We ran r2SCAN+rVV10 on Ce₃SiCl₃ in Pm3̄m and found that its volume is 28.5 Å³ per atom.
We ran r²SCAN on MgNi₂Si in P6₃/mmc and found that its volume is 13.2 Å³ per atom.
When ScHfW4 in F-43m is calculated with r²SCAN, the volume is 18.2 Å³ per atom.
We ran r2SCAN+rVV10 on HfTeSe in P2₁/m and found that its volume is 28.6 Å³ per atom.
When C₃H₆BiN₉O in P2₁/c is calculated with r2SCAN+rVV10, the volume is 11.2 Å³ per atom. Experimentally, it has a volume of 11.71 Å³/atom (173 K, diffraction).
When LaPdPtSi in P4/nmm is calculated with r²SCAN, the volume is 20.5 Å³ per atom.
When SnBi₂Se in P2₁/m is calculated with r2SCAN+rVV10, the volume is 31.1 Å³ per atom.
We ran r2SCAN+rVV10 on Ba₆AgTe₂I₃ in C2/m and found that its volume is 42.9 Å³ per atom.
When BaSi₃ in P6₃/mmc is calculated with r²SCAN, the volume is 23.4 Å³ per atom.
We ran r²SCAN on MnPd₄Au₃ in I4/mmm and found that its volume is 15.8 Å³ per atom.
When AlCr₂VO₆ in R3 is calculated with r2SCAN+U, the volume is 9.5 Å³ per atom.
We ran r²SCAN on MnFe₂ in Immm and found that its volume is 12.5 Å³ per atom.